{"compound": "hexagonal Ga₃ZnY₃Ge₂", "space_group": "#189", "method": "PET-OMAD-S (machine-learned potential)", "volume [Å³ per atom]": 20}
{"compound": "hexagonal HfCo₆Ge₄", "space_group": "#187", "method": "r2SCAN", "volume [Å³ per atom]": 13}
{"compound": "trigonal Al₂WV₃C₂", "space_group": "#156", "method": "r2SCAN", "volume [Å³ per atom]": 12}
{"compound": "La4PdPt7Ag2Ga6", "space_group": "I-42m", "method": "PET-OMat-S (machine-learned potential)", "volume [Å³ per atom]": 20}
{"compound": "monoclinic FeRh₂Ti", "space_group": "#12", "method": "r2SCAN", "remark": "doubtful: it relaxed to a cell whose proportions differ from the given one's by over 8%", "volume [Å³ per atom]": 14}
{"compound": "AcZnAsO", "space_group": "P4/nmm", "method": "HSE06", "volume [Å³ per atom]": 20}
{"compound": "orthorhombic Nb₂ScB₄", "space_group": "#71", "method": "PBEsol", "volume [Å³ per atom]": 11}
{"compound": "trigonal Fe₃Sr₂BaO₉", "space_group": "#164", "method": "PET-OMat-S (machine-learned potential)", "volume [Å³ per atom]": 12}
{"compound": "monoclinic indium(III) sulfide", "space_group": "#8", "experiment": "In2S3 (R-3c): volume 21.83 Å³/atom (diffraction)", "method": "HSE06+D3", "volume [Å³ per atom]": 23}
{"compound": "monoclinic HfTe₂Se", "space_group": "#6", "method": "rVV10", "volume [Å³ per atom]": 29}
{"compound": "cubic Ta₂ZnN₄", "space_group": "#227", "method": "mBEEF", "volume [Å³ per atom]": 12}
{"compound": "NbAl3", "space_group": "Pm-3m", "method": "OFR2", "volume [Å³ per atom]": 16}
{"compound": "hexagonal GaZr₄PN₂", "space_group": "#187", "method": "r2SCAN", "volume [Å³ per atom]": 16}
{"compound": "rhombohedral PtNiO₃", "space_group": "#148", "method": "r2SCAN", "remark": "not the ground state", "volume [Å³ per atom]": 10}
{"compound": "monoclinic Zn₆S₅Te", "space_group": "#5", "method": "r²SCAN+D3(BJ)-ATM", "volume [Å³ per atom]": 21}
{"compound": "monoclinic Ni₂TaTe₃", "space_group": "#11", "method": "r²SCAN+D3(BJ)", "volume [Å³ per atom]": 23}
{"compound": "monoclinic Ag₄CaSr", "space_group": "#5", "method": "PET-OMAD-S (machine-learned potential)", "volume [Å³ per atom]": 23}
{"compound": "tetragonal ZnCu₂Au", "space_group": "#119", "method": "MACE-MPA-0 (machine-learned potential)", "volume [Å³ per atom]": 14}
{"compound": "trigonal Ca₃STe₂", "space_group": "#164", "method": "PBEsol", "volume [Å³ per atom]": 28}
{"compound": "triclinic NiCoMo₄W₄", "space_group": "#1", "method": "r2SCAN", "volume [Å³ per atom]": 15}
{"compound": "tetragonal Pt₅Pd₄", "space_group": "#139", "method": "HSE06", "volume [Å³ per atom]": 15}
{"compound": "cubic RhTlFr₂F₆", "space_group": "#225", "method": "r²SCAN+SOC", "volume [Å³ per atom]": 20}
{"compound": "cubic SnTi₃C", "space_group": "#221", "method": "r2SCAN", "volume [Å³ per atom]": 15}
{"compound": "monoclinic Sc₃LaI₄Br₄", "space_group": "#8", "method": "r²SCAN+D3(BJ)-ATM", "volume [Å³ per atom]": 32}